First-principles data

DFT (PBE) gives Be$_4$CdSSe$_4$ (Imm2, #44) a volume of 18.8 Å³/atom.
MACE-MPA-0 (machine-learned potential) gives ordered Ba$_{0.5}$Sr$_{0.5}$TiO$_3$ (Fm-3m, #225) (ε$_{biax}$ = +1.5% in the (001) plane) a volume of 12.9 Å³/atom.
PET-OMAD-S (machine-learned potential) gives LiTaO3 (P4/mbm) a volume of 11.3 Å³/atom. Measurements on LiTaO3 (R3c) find a volume of 10.57 Å³/atom (293 K, diffraction).
DFT (LDA) predicts that ordered Si$_{0.5}$Ge$_{0.5}$ (P-3m1, #164) has a volume of 20.8 Å³/atom.
DFT (PBE) predicts that Cl$_2$MgNa$_4$Te$_2$ (I4/mmm, #139) (-2.25% axial strain in the [110] direction) has a volume of 26.2 Å³/atom.
SevenNet-0 (machine-learned potential) gives Fe2PtCo (I4/mmm) a volume of 12.5 Å³/atom.
GFN1-xTB (tight binding) predicts that Ga$_2$InP$_3$ (I-4m2, #119) (ε$_{biax}$ = +1.5% in the (110) plane) has a volume of 23.8 Å³/atom.
rVV10 predicts that Br$_4$LaLi (R-3m, #166) has a volume of 28.6 Å³/atom.
GFN1-xTB (tight binding) gives TiMo2SnS8 (C2/m) (+0.75% uniaxial strain along [100]) (remark: doubtful: it relaxed to a cell whose proportions differ from the given one's by over 8%) a volume of 19.5 Å³/atom.
PET-OMAD-S (machine-learned potential) predicts that ZrSnSe4 (P-4m2) (at 1 GPa) has a volume of 24.1 Å³/atom.
DFT (PBE) gives K$_2$MoO$_6$Ti (P4/mmm, #123) a volume of 12.4 Å³/atom.
DFT (r2SCAN) predicts that cubic KTO has a volume of 12.7 Å³/atom. In experiments on KTaO3 (Pm-3m), the volume is 12.69 Å³/atom (298 K, diffraction).
DFT (r2SCAN) predicts that Al$_2$As$_5$In$_4$Sb (Cm, #8) has a volume of 27.5 Å³/atom.
DFT (PBEsol) gives Cu$_3$MnN (P4/mmm, #123) (remark: not the ground state) a volume of 11.0 Å³/atom.
DFT (r2SCAN) gives Mn$_2$O$_5$Sr$_2$ (Pbam, #55) (ε$_{biax}$ = +1.5% in the (010) plane) (remark: not the ground state) a volume of 12.9 Å³/atom. In experiments on unstrained Mn2O5Sr2 (Pbam), the volume is 12.58 Å³/atom (diffraction).
PET-MAD-S 1.6 (machine-learned potential) predicts that ordered Si$_{0.5}$Sn$_{0.5}$ (P6$_3$mc, #186) (P63mc starting geometry (form 1)) has a volume of 27.4 Å³/atom.
PET-OMat-S+D3(BJ) (machine-learned potential) gives CuGaSSe (Cc, #9) (at 4 GPa) a volume of 19.0 Å³/atom.
PBEsol+D3(BJ) predicts that ordered Zn$_{0.5}$Hg$_{0.5}$S (P-4m2, #115) has a volume of 21.6 Å³/atom.
DFT (PBE) predicts that AgCuSnBi (P3m1) has a volume of 23.1 Å³/atom.
SevenNet-l3i5+D3(BJ) (machine-learned potential) gives O$_2$SnZn (P2$_1$/m, #11) a volume of 14.7 Å³/atom.
DFT (PBE) gives PrNi2Sb2 (I4/mmm) (remark: not the ground state) a volume of 20.6 Å³/atom.
PET-OMat-S+D3(BJ) (machine-learned potential) gives GeO$_3$Sn (C2/m, #12) a volume of 13.5 Å³/atom.
DFT (PBE) gives O$_9$Pb$_3$SnTi$_2$ (Pmm2, #25) a volume of 14.6 Å³/atom.
DFT (PBE) predicts that cubic germanium telluride (Fm-3m, #225) has a volume of 27.1 Å³/atom. Measurements on it find a volume of 27.16 Å³/atom (diffraction).